First-principles data

crystal & symmetry & case & theory & remark & result & lab value \\
\hline
NiAl & Pm$\bar{3}$m & - & optB86b-vdW on r2SCAN geometries & - & E$_{form}$ -0.66 eV/atom & formation enthalpy = -133 kJ/mol, or -0.687 eV per atom (give or take 0.018, at room temperature, by solution calorimetry) \\
surface reaction PH(ads) → H(ads) + P(ads) on Si-terminated NiSi$_{2}$(111) & - & - & r2SCAN+rVV10//rev-vdW-DF2 & the same calculation in rev-vdW-DF2 missed its lab check & transition-state energy relative to the adsorbed reactant 0.16 eV & - \\
gaseous Al(CF3)Cl & - & name: chloro(trifluoromethyl)aluminium & ωB97M-V//ωB97X-D3(BJ) & not checked against measurements & ionization energy without geometry relaxation 8.79 eV; ionization energy (adiabatic, cation rearranged) 6.35 eV; vertical electron affinity (VEA) 1.96 eV; adiabatic electron affinity E$_{ea}$ 2.50 eV; vertical electron detachment energy of the anion 2.91 eV & - \\
bare monoclinic HfO2(-111) & - & surface Hf atom (bonded to 6 O, and to N of the adsorbate; 0.8 Å below the adsorbate-free surface's top heavy atom) beside intact adsorbed SiMe2(NMe2)2, coverage 0.76 per nm² & HSE06 ΔSCF on r2SCAN+rVV10 geometries & its lab check passed, but had no case like this; at best metastable, as a reacted form is lower; less sure for a transition metal in a compound & Hf 4f7/2 core-level shift with respect to the substrate line -0.11 eV & - \\
freestanding (001)-oriented Hf$_{0.5}$Zr$_{0.5}$O$_{2}$ thin film 2 cation layers thick, cut from the ferroelectric orthorhombic Pca2_1 phase & - & polar c axis, alternating Hf/Zr layers, bare surfaces named for the polarization before relaxation & LDA on r2SCAN+rVV10 geometries & not checked against measurements & E(parent bulk) − E(monoclinic P21/c bulk) 43.9 meV per cation & - \\
amorphous In-Ga-Zn-O (In:Ga:Zn = 3:2:1) & - & In atom (bonded to 6 O; 2.32 Å from the defect) at an O vacancy (charge 0; the missing O was bonded to 2 In and 2 Ga; nearest metals In at 1.9 Å, Ga at 2.2 Å, In at 2.3 Å, Ga at 2.4 Å and In at 2.9 Å) & HSE06 on r2SCAN geometries & such values missed their lab check, which had only other elements; a learned potential made the glass & ¹¹⁵In quadrupole coupling C_Q (eQV_zz/h) 174 MHz & - \\
bare (111)-oriented Cu$_{2}$O surface & - & ordered monolayer of the phosphonic acid C10H6F17O3P (R-PO(OH)2 → RPO3H* + H*, R = 1H,1H,2H,2H-perfluorodecyl, H* on a surface anion), coverage 3.23 molecules nm⁻², 1 per surface cell & r2SCAN+rVV10 on rev-vdW-DF2 geometries & not checked against measurements; a non-stoichiometric surface may be more stable; includes a rearrangement of the surface & energy of reaction per attached molecule starting from the unfunctionalised substrate and the gas (negative if downhill) -3.25 eV & - \\
HfSiO$_{4}$ & I4$_{1}$/amd & hafnium-site antimony & DFT-HSE06 & the host's gap may be too narrow; this method missed its lab check & (+1/-1) defect level above the top of the valence band 3.21 eV; (+1/-1) defect level below the bottom of the conduction band 4.00 eV & - \\
Al$_{3}$Sc & Pm$\bar{3}$m & free-standing 0.92 nm diameter [100] nanowire, 16 atoms/cell, cell formula Al$_{12}$Sc$_{4}$, 300 K, I ∥ wire axis & DFT-r2SCAN & not checked against measurements; very sensitive to the Fermi level & ballistic Landauer conductance 2.57 G₀; Sharvin conductance per unit area 0.299 ×10¹⁵ S/m²; area-normalized ballistic conductance relative to bulk 0.514; conductivity relative to bulk at the same constant relaxation time 0.215 & - \\
bare Ge(001)-(2×1) surface, biaxial strain −1.5% & - & reaction GeH4(g) → GeH3* + H* (dissociative adsorption) at the two atoms of one dimer (bare Ge and bare Ge), surface cell area 2.48 nm² & r2SCAN+rVV10 & this method missed its lab check on barriers & activation energy from the adsorbed state 0.65 eV; transition-state energy relative to the separated reactants 0.26 eV; reverse reaction barrier 1.92 eV; overall reaction barrier, maximum energy rise from any state to a subsequent state 0.65 eV & - \\
bare Mo(110) & - & C atom (in CO; bonded to O, and to 3 Mo of the surface) of the adsorbed product of the step Mo(CO)6 → Mo(CO)5* + CO*, coverage 0.89 per nm² & PBEsol ΔSCF on r2SCAN+rVV10 geometries & not checked against measurements; the product may have lower forms & C 1s core-level shift (work function of the adsorbate-free surface added) with respect to C bound to O and Mo in gaseous molybdenum hexacarbonyl -3.93 eV & - \\
Sb–Cs pair (neutral atoms, isolated) & - & spin-polarized (unrestricted), lowest state found & scalar-relativistic r2SCAN & - & ⟨S²⟩ value at R = 0.35 Å 0.00; ⟨S²⟩ value at R = 0.4 Å 0.84; ⟨S²⟩ value at R = 0.45 Å 0.00; ⟨S²⟩ value at R = 0.5 Å 0.00; ⟨S²⟩ value at R = 0.6 Å 1.00; ⟨S²⟩ value at R = 0.7 Å 2.01 & - \\